According to rev-vdW-DF2, TaMoS3Se (P3m1) (biaxial ε_∥ = +2%, (0001) plane) has an average DOS within approximately ±0.2 eV of the Fermi level of 0.433 states/eV per atom, an elastic strain energy of 11.79 meV/atom and an average in-plane stress (tensile positive) of 4.648 GPa.
According to r²SCAN, alpha-Na2MoO4 (under uniaxial strain of +1% in the [001] direction) (remark: without LO-TO splitting) has a top zone-centre optical mode of 908 cm-1. In the lab, unstrained Na2MoO4 (cubic spinel, Fd-3m) shows a highest zone-centre phonon of 888 cm⁻¹ (powder, 300 K, Raman spectroscopy).
At the optB86b-vdW level, Bi2Te3 (R-3m) (biaxial ε_∥ = -0.75%, (0001) plane) (remark: doubtful: the gap is so narrow that the bands may be inverted) shows a hole effective mass (harmonic mean over directions) of 0.057 m_e. Experiment gives unstrained Bi2Te3 (R-3m) a hole mass of 0.21 m_e (300 K).
According to GGA-PBEsol, Rb2KVO8 (I-42m) has an elastic stiffness coefficient c33 of 47.16 GPa, an elastic stiffness coefficient c44 of 12.69 GPa, a Poisson's ratio (Hill) of 0.315, a longitudinal acoustic velocity (polycrystalline average) of 3.863 km/s, a polycrystalline transverse sound velocity of 2.006 km/s and an elastic Debye temperature θ_D of 270.0 K.
According to DFT-LDA, ordered HfSn0.5Si0.5O4 (I-4m2) (biaxial ε_∥ = +3%, (001) plane) has an a-axis length of 6.830 Å, a c of 6.210 Å, a ρ_calc of 7.242 g/cc, a nearest-neighbor distance averaged over all atoms of 1.842 Å, a minimum distance from Hf to its nearest neighbors of 2.091 Å and a longest Hf–neighbour distance in the first coordination sphere of 2.234 Å.
According to GGA-PBEsol, ordered Ga0.5Al0.5N (Pm) (biaxial ε_∥ = +2.4%, (010) plane) has a longest Ga–neighbour distance in the first coordination sphere of 1.993 Å and a strain along the (010) plane normal of -1.330 %.
At the SevenNet-0+D3(BJ) (machine-learned potential) level, ScLuO3 (R-3c) shows an elastic stiffness coefficient c44 of 49.38 GPa.
At the PBE+D3(BJ) level, Sc2F3Br3 (R3) shows a G_H of 7.94 GPa, a Hill Young's modulus E_H of 21.22 GPa, an elastic stiffness coefficient c11 of 74.05 GPa, an elastic stiffness coefficient c12 of 34.62 GPa and an elastic stiffness coefficient c13 of 4.36 GPa.
At the GGA-PBE level, HgZnS2 (P3m1) (+1.6% uniaxial strain along [0001]) shows an elastic strain energy of 1.669 meV/atom and a uniaxial stress (tension positive) of 1.463 GPa.
At the HSEsol level, Pb4HgSnTe6 (P-3m1) shows a theoretical band-gap energy of 0.4 eV.
At the r²SCAN level, KCo4BiO7 (Cmc21) shows a largest local spin magnetic moment μ_spin of 2.620 μB.
At the PBE+D3(BJ) level, WSnS3Se (Pm) shows an average DOS within approximately ±0.4 eV of the Fermi level of 0.334 states/eV per atom.
At the SevenNet-0 (machine-learned potential) level, ordered GeZr0.5Ti0.5O3 (R3m) shows a lowest zone-center optical phonon frequency (negative if imaginary) of 73.93 cm-1.
At the GGA-PBEsol level, Cu3Pb (P-6m2) shows an E_f of 0.4 eV atom⁻¹.
At the rSCAN level, Al2B2N3P (Pmm2) shows a theoretical band-gap energy of 0.0 eV.
At the r²SCAN level, fcc Ir (Fm-3m) shows an average DOS within approximately ±0.2 eV of the Fermi level of 0.904 states/eV per atom, a Fermi-surface average of v_F of 7.981 10⁵ m/s and a m.p. of 2362 K. In experiments on Ir (Fm-3m), the melting point is 2720 K (temperature on IPTS-68 scale).
At the PET-OMat-S (machine-learned potential) level, ordered Ga0.5Al0.5P0.5Sb0.5 (R3m) (remark: without LO-TO splitting) shows a top zone-centre optical mode of 412 cm-1.
According to GW (G₀W₀@PBE), ordered In0.75Al0.25N (P3m1) (keeping the Ga3AlN4 lattice) has a theoretical band-gap energy of 1.6 eV.
According to r²SCAN, WGeO4 (Pnna) (+0.5% biaxial strain in the (010) plane) (remark: doubtful) has a hole effective mass (harmonic mean over directions) of 3.401 m_e.
At the PBE+D3(BJ) level, ordered In0.75Ga0.25Se0.75S0.25 (P3m1) (biaxial ε_∥ = -1.5%, (0001) plane) shows a strain along the (0001) plane normal of 0.910 %.
At the vdW-DF-C09 level, Na2BiNbO6 (R3) (on the lattice of Na2TaNbO6) shows a hole effective mass (harmonic mean over directions) of 5.162 m_e.
According to r²SCAN, Ag2InVO5 (P4mm) has an average volume per atom of 13 A^3/atom.
At the vdW-DF-cx level, CrVTe4 (P2/m) (+5.4% shear strain between [010] and [001]) shows a magnetization M of 0.6 μB per atom.
According to revPBE, beta-CuCl (under uniaxial strain of +0.8% in the [1-100] direction) has a hole effective mass (harmonic mean over directions) of 1.366 m_e, an elastic strain energy of 0.096 meV/atom and a uniaxial stress (tension positive) of 0.193 GPa. In the lab, unstrained CuCl (F-43m) shows a hole mass of 2.01 m_e (from emission band temperature shift, exciton-electron collision emission).
According to HSE06@PBE, HfSnGe2O8 (I-4) (under uniaxial strain of +0.8% in the [001] direction) has a theoretical smallest direct gap of 4.166 eV.
At the GGA-PBEsol level, Li3BiO4 (Pmn21) shows an E_f of -1.5 eV atom⁻¹.
According to PBE+D3(BJ), ordered GaSe0.5S0.5 (P-6m2) has a bulk elastic modulus of 34 GPa.
According to DFT-LDA, body-centered cubic Ti has an average volume per atom of 16 A^3/atom. As measured, it has a volume of 17.68 Å³/atom (298 K, diffraction).
At the rev-vdW-DF2 level, CrMoO6 (Amm2) (keeping the WMoO6 lattice) (remark: doubtful) shows an average DOS within approximately ±0.2 eV of the Fermi level of 0.158 states/eV per atom.
According to GGA-PBEsol, Nb2MoN3 (P-6m2) (under uniaxial strain of -1.5% in the [1-100] direction) has an average DOS within approximately ±0.4 eV of the Fermi level of 0.355 states/eV per atom, an elastic strain energy of 3.728 meV/atom and a uniaxial stress (tension positive) of -7.663 GPa.
According to GGA-PBEsol, SrFeO2 (P4/mmm) has an E_f of -1.5 eV atom⁻¹.
At the GFN1-xTB (tight binding) level, Pb3Se2Te (C2/c) (biaxial ε_∥ = -2.4%, (100) plane) shows an elastic strain energy of 8.358 meV/atom and an average in-plane stress (tensile positive) of -1.967 GPa.